1. FrCsPb2F6 (space group Fm-3m): PET-MAD-S 1.6 (machine-learned potential) volume 22.7 Å³/atom
2. KAuH2 (space group Immm): PET-OMAD-S (machine-learned potential) volume 18.5 Å³/atom
3. wurtzite magnesium telluride, at 4 gigapascals: PET-MAD-S 1.6+D3(BJ) (machine-learned potential) volume 30.2 Å³/atom; vs measured: MgTe (P63mc) at ambient pressure: volume = 32.42 Å³/atom (diffraction)
4. MgScCu2 (space group P63/mmc): MS-B86bl volume 16.8 Å³/atom
5. CdHg3STe3 (space group Amm2), +0.8% biaxial strain in the (001) plane: GAM volume 36.4 Å³/atom
6. CoBiS (space group Pmn2_1), +0.75% (010) biaxial strain: PBEsol volume 17.7 Å³/atom
7. Sr4Sb2O (space group I4mm): r2SCAN volume 30.7 Å³/atom
8. VTa2Nb2 (space group C2/m): LDA volume 16.3 Å³/atom
9. Heusler TiFe2Ge: PBEsol volume 11.6 Å³/atom
10. TiRe (space group Pm-3m): r2SCAN+SOC volume 15.0 Å³/atom; vs measured: volume = 14.95 Å³/atom (diffraction)
11. aluminum nitride (AlN) (space group F-43m), at 8 gigapascals: MEAM (force field) volume 10.1 Å³/atom; vs measured: AlN (P63mc) at ambient pressure: volume = 10.43 Å³/atom (diffraction)
12. Au2Ge2BiSb (space group Pm), +1% [001] uniaxial strain: HSEsol (remark: doubtful: it relaxed to a cell whose proportions differ from the given one's by over 8%) volume 22.1 Å³/atom
13. InGa3PSb3 (space group P3m1), +2% [0001] uniaxial strain: rVV10+SOC volume 30.0 Å³/atom
14. BaNiSn3 (space group I4mm): vdW-DF-cx volume 25.0 Å³/atom
15. ScMnCuPt (space group F-43m): r2SCAN volume 15.8 Å³/atom
16. LiBa4CuC2O10 (space group I-42m), +0.75% [100] uniaxial strain: PET-OMAD-S+D3(BJ) (machine-learned potential) volume 13.5 Å³/atom
17. Sc4S (space group R-3m): HSE06 volume 22.8 Å³/atom
18. In2BiTe (space group R-3m): optB86b-vdW volume 30.4 Å³/atom
19. In3BAsSb3 (space group Pm): r2SCAN+D3(BJ)-ATM volume 28.6 Å³/atom
20. lutetium pyrosilicate (Lu2Si2O7) (space group C2/m): PBEsol volume 12.5 Å³/atom; vs measured: volume = 12.51 Å³/atom (293 K, diffraction)
21. K2CdSnS4 (space group I-4): PET-MAD-S 1.6 (machine-learned potential) volume 28.7 Å³/atom
22. SnGeSi2O8 (space group C2/m): PBEsol volume 9.3 Å³/atom
23. CdZn2Se2Te (space group P3m1): rMS-RPBEl volume 27.2 Å³/atom
24. Sc2In2S (space group R-3m): SevenNet-l3i5 (machine-learned potential) volume 22.3 Å³/atom
25. InGa2Te2 (space group Cm): BEEF-vdW volume 29.7 Å³/atom
26. Al4TiSnO10 (space group Amm2): PBE0-1/3 volume 10.4 Å³/atom
27. WSi3C4 (space group Amm2): TM volume 11.0 Å³/atom
28. PdNi2AgSn2 (space group Cmmm): PBEsol volume 17.5 Å³/atom
29. Pb5C4Ge (space group I-4m2): r2SCAN volume 21.2 Å³/atom
30. KNa2As (space group Pmmn): PBEsol volume 29.3 Å³/atom
31. Sr2HgGe (space group Fm-3m): r2SCAN volume 29.7 Å³/atom
32. Ca2In2S5 (space group P-3m1), -0.8% (0001) biaxial strain: r2SCAN+D3(BJ)-ATM volume 24.8 Å³/atom